First-principles data

When the fergusonite SmNbO₄(010) surface (5.5 Å thick) is calculated with DFT-r2SCAN, the ionization potential (IP) is 7.21 eV.
When Sc6IrO12 (space group R-3) is calculated with DFT (LDA), the maximum atom-resolved spin moment is 1.099 μB.
When a neutral vacancy on the rhodium sublattice in Rh₄Zn₂SnSi (space group P4/mmm, No. 123) (32-site supercell, all Δμ = 0 relative to the elemental phases) is calculated with r2SCAN+SOC, the defect formation energy is 1.34 eV.
We ran DFT-r2SCAN on the Hf₃Al₂(100) surface (space group P4₂/mnm, No. 136) (3.7 Å thick) and found that its surface energy per unit area is 2.16 J m-2.
When the SrPd₄Si₄(101) surface (space group I4/m, No. 87) (8.0 Å thick) is calculated with DFT-HSE06, the work function φ is 4.48 eV.
We ran DFT-r2SCAN on niobium substituting for vanadium in VSe (space group Cmcm, No. 63) (1 in every 16 substituted) (remark: doubtful: the moment doesn't fit the electron count, so bands are partly filled on this k-mesh) and found that its cell spin magnetic moment is 1.443 μB and its maximum atom-resolved spin moment is 2.497 μB.
We ran DFT-PBEsol on the Zr₃In₂Al(110) surface (space group P4/mmm, No. 123) (4.4 Å thick) and found that its computed electronic band gap is 0.00 eV.
We ran PET-OMAD-S (machine-learned potential) on a neutral Cu vacancy (site 1 of 3) in Ba2Cu4SnSb3 (space group P-4m2) (30-atom cell, from the pure elements) and found that its defect formation energy is 0.26 eV.
We ran HSEsol on the Pb₄GeSe₅(110) surface (space group I4, No. 79) (13.4 Å thick) and found that its computed electronic band gap is 1.45 eV. Experimentally, bulk Pb4GeSe5 (alloy, Fm-3m) has a band gap of 0.35 eV (300 K).
We ran SevenNet-0 (machine-learned potential) on YBiNb₂O₈ (space group I-4, No. 82) and found that its atomic volume is 13.3 Å³/atom.
When Sc₂RhZn (space group Fm-3m, No. 225) is calculated with DFT-r2SCAN, the DOS within ~0.4 eV of E_F is 0.576 states/eV per atom.
We ran DFT-PBEsol on cobalt substituting for nickel in NiHfP₂ (space group P4/nmm, No. 129) (1 in every 8 substituted) and found that its DOS within ~0.4 eV of E_F is 0.464 states/eV per atom, its spin polarisation in the vicinity of the Fermi level is -12.17 %, its cell spin magnetic moment is 1.535 μB and its maximum atom-resolved spin moment is 0.742 μB.
We ran DFT-r2SCAN on a neutral tantalum-on-selenium antisite defect in Ta₃In₂Se₆ (space group C2, No. 5) (33-site supercell, all Δμ = 0 relative to the elemental phases) and found that its defect formation energy is 4.39 eV.
When the Eu₂PBr(11-20) surface (space group R-3m, No. 166) (4.2 Å thick) is calculated with DFT-HSE06, the electron affinity is 1.96 eV.
When the La₂Co₂Ge₂N(010) surface (space group C2/m, No. 12) (5.9 Å thick) is calculated with DFT-r2SCAN, the surface energy per unit area is 1.50 J m-2.
When a free-standing 2D crystal of CaBi₂S₄ (space group R-3m, No. 166) (1L nanosheet) is calculated with r2SCAN+D3(BJ), the ionization potential (IP) is 6.74 eV.
We ran vdW-DF3-opt2 on Cd substituting for In in ZrRhNiIn (space group F-43m) (1 in 8) and found that its DOS within ~0.4 eV of E_F is 0.783 states/eV per atom.
We ran DFT-HSE06 on beta-HgS (space group F-43m) and found that its computed widest gap in the density of states around E_F is 0.467 eV and its computed E_LUMO − E_HOMO is 0.467 eV. Experimentally, HgS (F-43m) has an optical gap of 0.54 eV (film, absorption edge from transmission and reflection).
When NbPd2Al3 (space group P4/mmm) is calculated with DFT (LDA), the DOS within ~0.4 eV of E_F is 0.375 states/eV per atom.
We ran optB88-vdW on Ti₂V₃Fe (space group R-3m, No. 166) and found that its DOS within ~0.4 eV of E_F is 1.089 states/eV per atom.
We ran r2SCAN+SOC on iridium substituting for aluminum in A15 Nb₃Al (1 in every 8 substituted) and found that its ΔE_sub is -1.40 eV.
We ran MS1 on the SnBiSe₃(010) surface (space group P2₁/m, No. 11) (6.0 Å thick) and found that its work function φ is 4.91 eV.
We ran r2SCAN-L on a neutral silicon-on-antimony antisite defect in Zr₆SiSb₂ (space group P31m, No. 157) (27-atom host supercell) (remark: doubtful: the average over energy may be far from the value at the Fermi level itself, and can even change the other way) and found that its DOS within ~0.4 eV of E_F is 0.495 states/eV per atom.
We ran DFT-PBEsol on Ba₂TiSnO₆ (space group P4/mmm, No. 123) and found that its enthalpy of formation is -2.74 eV atom⁻¹.
When a neutral magnesium-on-indium antisite defect in Mg₃In (space group P6₃/mmc, No. 194) (24-atom host supercell) is calculated with r2SCAN+D4, the DOS within ~0.4 eV of E_F is 0.396 states/eV per atom.
When the (110) surface of VMn2Co (space group Fm-3m) (8.0 Å film) is calculated with DFT-PBEsol (remark: doubtful), the work function φ is 4.85 eV.
We ran DFT-PBEsol on the (100) surface of BaYb2NiO5 (space group Immm) (3.7 Å film) and found that its surface energy per unit area is 1.11 J m-2.
When a neutral Se vacancy in Sr3SSe2 (space group Immm) (30-atom cell) is calculated with PBEsol+D3, the computed widest gap in the density of states around E_F is 1.801 eV and the computed E_LUMO − E_HOMO is 0.350 eV.
When Sc₄BBr₃Cl₂ (space group C2/m, No. 12) is calculated with DFT-HSE06, the DOS within ~0.2 eV of E_F is 0.309 states/eV per atom.
When phosphorus substituting for carbon in V₃SiC (space group Cmcm, No. 63) (1 in every 6 substituted) is calculated with r2SCAN+D3(BJ)-ATM, the ΔE_sub is 1.75 eV.
When a neutral Al interstitial in YSc2AlC (space group P4/mmm) (30-atom cell, from the pure elements) is calculated with DFT-HSE06 (remark: doubtful: it includes the strain energy of another functional's geometry), the defect formation energy is 1.51 eV.
When Fe₂Co₂Al (space group R-3m, No. 166) is calculated with PBEsol+DMFT, the largest screened d-shell local moment in the paramagnetic phase is 2.067 μB and the instantaneous d-shell moment (maximum over sites) is 2.461 μB.